Q: What does PET-MAD-S 1.6+D3(BJ) (machine-learned potential) give for TiSi2C3 (P3m1, no. 156)?
A: The bulk modulus is 198 GPa.

Task: estimate the MACE-MPA-0 (machine-learned potential) result for Zr6N2O (Pnnm, no. 58).
Answer: bulk modulus 164 GPa

Q: What does PET-OMAD-S (machine-learned potential) give for La2AlSi (Amm2, no. 38)?
A: The bulk modulus is 59 GPa.

Q: What does PET-OMAD-S (machine-learned potential) give for TaTi2NbAl4 (I4/mmm, no. 139)?
A: The bulk modulus is 127 GPa.

Q: What does rVV10 give for In5Ga3Se5S3 (P3m1, no. 156)?
A: The bulk modulus is 30 GPa.

Task: estimate the MACE-MPA-0 (machine-learned potential) result for Au3Ag7 (C2/m, no. 12).
Answer: bulk modulus 94 GPa

Task: estimate the PET-MAD-S 1.6+D3(BJ) (machine-learned potential) result for LiCaGaF6 (P312, no. 149).
Answer: bulk modulus 73 GPa

Experimentally, Ba4Ru3O10 (Cmce) has a bulk modulus of 113.3 GPa (X-ray diffraction to 5.4 GPa).
Task: estimate the MACE-MPA-0 (machine-learned potential) result for Ba4Ru3O10 (Cmce, no. 64).
Answer: bulk modulus 88 GPa